1. BeO (F-43m): DFT (r2SCAN) cell volume per atom 7 A^3/atom; vs observed: BeO (P63mc): volume 6.90 Å³/atom (diffraction)
2. Hf2 Se7 Te3 Zr3 (P1), substitutional Sb on the Se site (SbSe) (site 4 of 7), 1 in 14: rev-vdW-DF2 average DOS within approximately ±0.4 eV of the Fermi level 0.251 states/eV per atom
3. H1 Mg1 N1 (Ama2), substitutional P on the N site (PN), 1 in 16: GW (G₀W₀@r2SCAN) calculated largest spacing between adjacent energy levels near the Fermi level 4.164 eV, calculated HOMO-LUMO energy gap ΔEHL 4.164 eV
4. Ge1 Sn1 Te2 (Pmc2_1), 2D sheet, 1 layer: r2SCAN+rVV10 energy of cleavage 0.5 J/m^2